We ran r²SCAN+D4 on monoclinic ordered AlSe0.875S0.125 (space group Pm, no. 6) and found that its calculated smallest direct gap is 1.534 eV.
We ran HSE06@PBE on orthorhombic BiSbS3 (space group Pmc2_1, no. 26) and found that its calculated smallest direct gap is 1.937 eV.
When tetragonal ZrO2 (uniaxial strain ∥ [001]: +2%, transverse dimensions constant) is calculated with HSE06@PBE, the calculated smallest direct gap is 6.231 eV. Experimentally, ZrO2 (tetragonal, P42/nmc) has a smallest direct gap of 5.87 eV (film, nanostructure, 5 nm layers in Al2O3 nanolaminate, Al2O3 absorption subtracted, optical transmission and reflection).
When cubic Ge3N4 (space group I-43d, no. 220) is calculated with HSE06@PBE, the calculated smallest direct gap is 3.362 eV.
When monoclinic ordered Ge0.5Si2.5N4 (space group Pm, no. 6) is calculated with GGA-PBE, the calculated smallest direct gap is 4.048 eV.
We ran LDA on MgCdZnO3 (space group P3m1) (remark: doubtful: the gap is so narrow that the bands may be crossed or inverted) and found that its calculated smallest direct gap is 0.060 eV.
When LaYAl2O6 (space group I-42m) (-0.5% biaxial strain in the (001) plane) is calculated with r²SCAN, the calculated smallest direct gap is 4.138 eV.
When cubic VCoSi (space group F-43m, no. 216) is calculated with GGA-PBE, the calculated smallest direct gap is 1.037 eV.
When monoclinic Na2H2SbCl (space group Pm, no. 6) (under 4 GPa) is calculated with HSE06@PBE, the calculated smallest direct gap is 1.578 eV.
We ran PBEsol+D3(BJ) on trirutile MgSb2O6 and found that its calculated smallest direct gap is 1.417 eV. Experiment gives it an optical gap of 4.05 eV (the middle of three measurements from 3.86 to 4.3 eV, at an unstated temperature).
When hexagonal RbPb2PBr2 (space group P-6m2, no. 187) (ε_biax = -2% in the (0001) plane) is calculated with r²SCAN, the calculated smallest direct gap is 0.734 eV.
When monoclinic Ge2SiN4 (space group Cc, no. 9) (under 16 GPa) is calculated with PBE+D3(BJ), the calculated smallest direct gap is 3.374 eV.
We ran GLLB-SC on trigonal Sn3S5Se (space group P3m1, no. 156) (+2% strain applied along the [11-20] axis) and found that its calculated smallest direct gap is 1.911 eV.
We ran PBE0 on zinc-blende CdTe (space group F-43m, no. 216) (ε_biax = -3% in the (001) plane) and found that its calculated smallest direct gap is 2.032 eV. Measurements on unstrained CdTe (F-43m) find a band gap of 1.44 eV (298 K).
We ran GGA-PBE on orthorhombic ordered Mg0.75Zn0.25O (space group Cmmm, no. 65) and found that its calculated smallest direct gap is 3.212 eV.
When orthorhombic SnSi2Ge3 (space group Imm2, no. 44) (ε_biax = +1.2% in the (001) plane) is calculated with GGA-PBE, the calculated smallest direct gap is 0.196 eV.
When monoclinic ordered In0.25Ga0.25Al0.5P (space group Pm, no. 6) is calculated with TPSS, the calculated smallest direct gap is 1.460 eV.
When LuScO3 (space group P3m1) is calculated with HSEsol, the calculated smallest direct gap is 5.591 eV.
We ran GGA-PBE on thortveitite-type Zn2V2O7 and found that its calculated smallest direct gap is 2.474 eV.
We ran LDA (VWN) on wurtzite GeC (space group P6_3mc, no. 186) (initialized in the wurtzite phase) and found that its calculated smallest direct gap is 2.884 eV.
We ran r²SCAN on HfZr4S5Se5 (space group P3m1) and found that its calculated smallest direct gap is 0.987 eV.
We ran HSE06 on trigonal Pb2SbAsTe5 (space group P3m1, no. 156) and found that its calculated smallest direct gap is 0.492 eV.
We ran HSE06@PBE on MoSSe (space group P-3m1) (-3% biaxial strain in the (0001) plane) and found that its calculated smallest direct gap is 2.265 eV.
We ran LDA on NaK3S2 (space group Fd-3m) (on the lattice of NaAg3S2) and found that its calculated smallest direct gap is 0.970 eV.
When a two-dimensional crystal of Sb2SSeI2 (+1.5% in-plane biaxial strain) is calculated with HSE06@PBE, the calculated smallest direct gap is 2.340 eV.
When cubic HfO2 (space group Fm-3m) is calculated with GW (G0W0@PBE), the calculated smallest direct gap is 5.258 eV. As measured, HfO2 (monoclinic, P21/c) has a smallest direct gap of 5.61 eV (powder, 300 K, diffuse reflectance).
When tetragonal Ba2ScNbO6 (space group P4/mmm, no. 123) (uniaxial strain ∥ [110]: +3%, transverse dimensions constant) is calculated with revTPSS, the calculated smallest direct gap is 0.613 eV.
When ScTaO4 (space group I-4m2) (on the lattice of YTaO4) is calculated with HSE06, the calculated smallest direct gap is 4.229 eV.
When luzonite Ga0.75Al0.25As (ε_biax = +2.4% in the (001) plane) is calculated with GW (G0W0@PBE), the calculated smallest direct gap is 1.166 eV. Experiment gives Ga0.75Al0.25As (alloy, F-43m) a band gap of 1.81 eV (film, 300 K, direct, reflectivity).
We ran PBE0@PBE on trigonal ordered In0.125Ga0.875Se0.875S0.125 (space group P3m1, no. 156) and found that its calculated smallest direct gap is 2.110 eV.
We ran PBE+D3(BJ) on cubic Ag3CuI4 (space group P-43m, no. 215) (+2.4% biaxial strain in (110), no Poisson relaxation) and found that its calculated smallest direct gap is 1.024 eV.
We ran HSE03 on orthorhombic ordered Ga0.5Al0.5P0.5As0.5 (space group Pmm2, no. 25) (ε_biax = +0.5% in the (001) plane) and found that its calculated smallest direct gap is 1.949 eV.